Computed values

tetragonal ScSF [P4/nmm] by r2SCAN (remark: without LO-TO splitting) => top optical phonon 391 cm⁻¹
orthorhombic Na2Pd3O4 [Immm] by r2SCAN (remark: without LO-TO splitting) => top optical phonon 576 cm⁻¹
SnO2 [Ibam], at 6 GPa by rVV10 (remark: without LO-TO splitting) => top optical phonon 641 cm⁻¹ [measured: SnO2 (rutile, P42/mnm) at ambient pressure: highest zone-centre phonon = 777 cm⁻¹ (single crystal, B2g mode)]
tetragonal HfPt8 [I4/mmm] by r2SCAN (remark: without LO-TO splitting) => top optical phonon 169 cm⁻¹
monoclinic Cs4Cu4Te3Se [Cm], -4.5% uniaxial strain along [100], other dimensions held by PBEsol (remark: without LO-TO splitting) => top optical phonon 314 cm⁻¹
CuAu-type copper indium sulfide, +3% biaxial strain in the (100) plane, other dimensions held by BEEF-vdW (remark: without LO-TO splitting) => top optical phonon 257 cm⁻¹ [measured: unstrained CuInS2 (I-42d): highest zone-centre phonon = 328 cm⁻¹ (infrared spectroscopy)]
MoNb3C2N2 [P3m1] by SevenNet-0 (machine-learned potential) (remark: without LO-TO splitting) => top optical phonon 680 cm⁻¹
tetragonal MgBeGe2As4 [I-4], on the lattice of MgBeGe2P4 by PBEsol (remark: without LO-TO splitting) => top optical phonon 581 cm⁻¹
orthorhombic CsRbPdH4 [Pmmm] by WC (remark: without LO-TO splitting) => top optical phonon 1831 cm⁻¹
3R-LaCuO2, +1% uniaxial strain along [11-20] by LDA (remark: without LO-TO splitting) => top optical phonon 675 cm⁻¹ [measured: unstrained LaCuO2 (3-layer polytype, R-3m): highest zone-centre phonon = 652 cm⁻¹ (powder, Raman)]
tetragonal MgGa2GeN4 [I-42m], -1% uniaxial strain along [001] by PBEsol (remark: without LO-TO splitting) => top optical phonon 710 cm⁻¹
rhombohedral Hg2Zn4S5Se [R3m] by PET-OMat-S (machine-learned potential) (remark: without LO-TO splitting) => top optical phonon 318 cm⁻¹
TiTaW4 [Cmmm] by PBEsol (remark: without LO-TO splitting) => top optical phonon 267 cm⁻¹
L12 Pd3Sn, +2% biaxial strain in the (110) plane by r2SCAN (remark: without LO-TO splitting) => top optical phonon 199 cm⁻¹
Sr2LaSbO6 [C2/m] by PBEsol (remark: without LO-TO splitting) => top optical phonon 701 cm⁻¹
tetragonal BaPt2Zn2 [I4/mmm], at 3 GPa by r2SCAN (remark: without LO-TO splitting) => top optical phonon 179 cm⁻¹
MgO [Fm-3m], +0.5% uniaxial strain along [111] by PBEsol (remark: without LO-TO splitting) => top optical phonon 383 cm⁻¹ [measured: unstrained MgO (rocksalt, Fm-3m): highest zone-centre phonon = 396 cm⁻¹ (single crystal, 300 K, infrared spectroscopic ellipsometry)]
rhombohedral ZnHfO3 [R3c], +1.5% uniaxial strain along [1-100], other dimensions held by r2SCAN (remark: without LO-TO splitting) => top optical phonon 746 cm⁻¹
tetragonal KNa4CuO2Se [P4/mmm], +3% uniaxial strain along [001], other dimensions held by r2SCAN (remark: without LO-TO splitting) => top optical phonon 627 cm⁻¹
tetragonal CdZnGe2Sb4 [I-4], on the lattice of CdZnSn2Sb4 by r2SCAN (remark: without LO-TO splitting) => top optical phonon 194 cm⁻¹
cubic LiPtIn2 [Fm-3m] by MACE-MPA-0 (machine-learned potential) (remark: without LO-TO splitting) => top optical phonon 292 cm⁻¹
orthorhombic MgScInGa [Pmmm] by HSE12s (remark: without LO-TO splitting) => top optical phonon 284 cm⁻¹
Cu3Au-type PtCu3, at 3 GPa by PBEsol (remark: without LO-TO splitting) => top optical phonon 249 cm⁻¹
TiPtAg [I4mm], on the lattice of TiNiAg by HSE12s (remark: without LO-TO splitting) => top optical phonon 287 cm⁻¹
rhombohedral Nb4Cr [R-3m] by HSE06 (remark: without LO-TO splitting) => top optical phonon 242 cm⁻¹
CrCuTe4 [P2/m], on the lattice of CrAuTe4 by PBEsol (remark: without LO-TO splitting) => top optical phonon 231 cm⁻¹
rhombohedral BeCd2ZnS4 [R3m], -2.4% uniaxial strain along [11-20] by PBEsol (remark: without LO-TO splitting) => top optical phonon 604 cm⁻¹
trigonal SrCoO6Br [P312], +1% uniaxial strain along [0001] by PBEsol (remark: without LO-TO splitting) => top optical phonon 690 cm⁻¹
SiGe [P-6m2], +3.6% shear strain between [0001] and [11-20] by GFN1-xTB (tight binding) (remark: without LO-TO splitting) => top optical phonon 371 cm⁻¹ [measured: Si0.5Ge0.5 (diamond-type random alloy, Fd-3m): highest zone-centre phonon = 490 cm⁻¹ (film, 300 K, Raman scattering)]
tetragonal Nb5In [P4/mmm], +2.4% biaxial strain in the (001) plane by PBEsol (remark: without LO-TO splitting) => top optical phonon 227 cm⁻¹
SbRh3 [Pm-3m], +1.2% biaxial strain in the (001) plane by HISS (remark: without LO-TO splitting) => top optical phonon 254 cm⁻¹
Rb2NaZnF6 [Fm-3m] by PBEsol (remark: without LO-TO splitting) => top optical phonon 442 cm⁻¹